tetragonal FeGa2Te4 [P-42m], (001) in-plane biaxial strain of +2%
functional: PBE
unit-cell edge length a: 6.094 Å
lattice parameter c: 5.973 Å
ρ: 5.283 g/cm³
avg. NN distance rNN: 2.630 Å
minimum first-shell distance around Te: 2.600 Å
maximum distance from Te to its first-shell neighbors: 2.704 Å

trigonal Hf2TiO6 [P-3m1]
functional: SevenNet-0 (machine-learned potential)
cell volume per atom: 10 Å³/atom

tetragonal Hf3ZrO8 [I-42m]
functional: LDA
electron effective mass m*: 0.79 m_e

cubic NaMgNdHg [F-43m], +2% strain along the [001] axis, no transverse cell relaxation
functional: PBEsol
remark: not the ground state
density of states N(E) averaged over approximately EF ± 0.2 eV: 2.364 states/eV per atom
mean Fermi speed: 1.251 10⁵ m/s
spin polarization near EF: 58.00 %
maximum site-projected spin moment: 3.298 Bohr magnetons
total energy per atom referenced to zero strain: 0.902 meV/atom
σ (uniaxial, tension positive): 0.726 GPa

RbSr2AsI2 [P-6m2]
functional: PBEsol
formation energy: -1.5 eV per atom

monoclinic MgZnSe2 [Cm], (100) in-plane biaxial strain of -1.6%
functional: HSE06@PBE
calculated E_gap: 3.0 eV

InGa2Sb3 [P3m1]
functional: PBE
formation energy: -0.1 eV per atom

α-Sn [Fd-3m]
functional: LDA
cell volume per atom: 34 Å³/atom
measured: volume = 34.19 Å³/atom (diffraction)

Ti2Ni2AlP [R3m]
functional: revPBE+U
cell volume per atom: 14 Å³/atom

tetragonal TiNb2CN2 [I4mm], applied [001]–[100] shear of +2.25%
functional: WC
density of states N(E) averaged over approximately EF ± 0.2 eV: 0.407 states/eV per atom

HgZnSe2 [P3m1], P3m1 order with 12% unlike pairs
functional: HSE06
calculated E_gap: 0.4 eV

TiS2, sheet, on the lattice of TiSe2
functional: PBEsol
electron affinity: 5.9 eV

trigonal MoReSn2S8 [P3m1]
functional: rev-vdW-DF2
remark: doubtful: it includes the strain energy of another functional's geometry
formation energy: -0.4 eV per atom

rhombohedral Ag3CuCl2Br2 [R-3m], pressurized to 4 GPa
functional: PW91
calculated min. direct gap: 0.181 eV

RbVO2 [P4/mmm]
functional: PBEsol
formation energy: -0.5 eV per atom

tetragonal CoNiSi4 [P4/nmm], applied [001]–[100] shear of +5.4%
functional: r2SCAN
calculated E_gap: 0.0 eV

trigonal Mg8SSe4Te3 [P3m1]
functional: PBE
cell volume per atom: 29 Å³/atom

Sn2GeSi7 [Imm2]
functional: HSE06
calculated min. direct gap: 0.520 eV

Na2MgSe2 [Ibam]
functional: PBEsol
remark: doubtful
orientationally averaged effective hole mass (harmonic average): 0.562 m_e

tetragonal MnFeCo6 [P4/mmm]
functional: optB86b-vdW
density of states N(E) averaged over approximately EF ± 0.2 eV: 1.608 states/eV per atom
spin polarization near EF: -6.06 %
maximum site-projected spin moment: 2.484 Bohr magnetons

InCuNiSn [Pmn21]
functional: rev-vdW-DF2
calculated E_gap: 0.0 eV

SrPbZr2O6 [Pmm2], +1.6% biaxial strain in the (010) plane
functional: PBEsol
remark: doubtful
orientationally averaged effective hole mass (harmonic average): 1.878 m_e

VOCl [Pmmn]
functional: r²SCAN+D3(BJ)
maximum site-projected spin moment: 1.876 Bohr magnetons
measured: ordered moment = 1.48 μB (orthorhombic, for V, 4 K)

cubic Li2GdIn [Fm-3m]
functional: PET-OMat-S (machine-learned potential)
min. optical phonon freq. at Γ (imag. as negative): 99.94 cm⁻¹